Simulation summary

formula	symmetry	case	functional	atomic volume [Å³/atom]	experimental value
TiO2	P3221	-0.8% biaxial strain in the (0001) plane	Buckingham (force field)	21	unstrained TiO2 (P42/mnm): volume 10.41 Å³/atom (diffraction)